At the HSE06 level, ZrPtNi$_{4}$ in F-43m, cubic (remark: without LO-TO splitting) shows a highest Γ-point phonon frequency of 373 1/cm.
At the PBEsol level, TaFe2Al in Fm-3m (on the lattice of VFe2Al) shows a computed minimum direct band gap of 0.294 eV.
According to r²SCAN, Ba$_{2}$SnO$_{4}$ (dibarium stannate) in P2$_{1}$/m, monoclinic has an atomic volume of 20.2 Å^3/atom. When Ba2SnO4 (I4/mmm) is measured, the volume is 16.17 Å³/atom (diffraction).
According to HSE06, Nb$_{3}$V$_{3}$AlSn in R3, rhombohedral has a formation energy of -0.16 eV atom⁻¹.
At the optB88-vdW level, MoTiSiGe$_{3}$ in C2, monoclinic (-2.25% biaxial strain parallel to (010)) shows an atomic volume of 15.5 Å^3/atom.
At the LAK level, HgCu in P-6m2, hexagonal shows a density of states within about 0.2 eV of the Fermi energy of 0.326 states/eV per atom.
According to MACE-MPA-0 (machine-learned potential), BaCa$_{5}$HfO$_{8}$ in Immm, orthorhombic has an atomic volume of 15.9 Å^3/atom.
According to HSE06, HfZrMoRh in P4mm, tetragonal (at 3 gigapascals) has a lowest Γ-point phonon frequency excluding acoustic modes (imaginary reported as negative) of 88.58 1/cm.
At the rSCAN level, ScGaAlN3 in P3m1 (+1.5% biaxial strain in the (0001) plane) shows a computed minimum direct band gap of 2.596 eV.
According to HSE06, Hf$_{2}$RuAu in Fm-3m, cubic (remark: without LO-TO splitting) has a highest Γ-point phonon frequency of 140 1/cm.
At the PET-OMAD-S (machine-learned potential) level, Ag$_{2}$AlBSe$_{4}$ in I-4, tetragonal shows an arithmetic mean of the Voigt and Reuss shear moduli of 17.88 GPa, a Young's modulus (Voigt–Reuss–Hill average) of 49.37 GPa, a maximum phonon frequency at Γ (simulation cell) of 535.8 1/cm, a Hill-averaged Poisson ratio of 0.381, a polycrystalline longitudinal sound velocity of 4.090 km s⁻¹ and a v$_{t}$ (polycrystal) of 1.795 km s⁻¹.
At the r²SCAN level, Ta$_{4}$Cu in Fmmm, orthorhombic shows a density of 15.55 g/cm3, an average distance from each atom to its closest neighbor of 2.717 Å, a length of lattice vector a of 3.437 Å, a unit-cell parameter b of 4.391 Å, a cell length c of 22.29 Å and a Cu-site bond length averaged over the 14 nearest neighbours of 2.907 Å.
At the DD-RSH-CAM level, ordered Li$_{0.5}$K$_{1.5}$S in P-4m2, tetragonal shows a computed minimum direct band gap of 4.659 eV.
According to WC, ordered Mg$_{0.5}$Hg$_{0.25}$Zn$_{0.25}$Te in Pmm2, orthorhombic (+0.8% biaxial strain parallel to (100)) has a computed minimum direct band gap of 0.810 eV.
At the TASK level, HfAl$_{2}$Mn$_{3}$ in P4/mmm, tetragonal (applied [100]–[001] shear of +5.4%) shows a magnetic moment per atom of 1.66 μ_B/atom.
At the PBEsol level, CaAgRhH6 in F-43m shows a hole conductivity effective mass (directional harmonic mean) of 1.047 m_e, an arithmetic mean of the Voigt and Reuss shear moduli of 32.71 GPa, a Young's modulus (Voigt–Reuss–Hill average) of 83.96 GPa, a c$_{11}$ of 102.4 GPa and a c$_{12}$ of 45.78 GPa.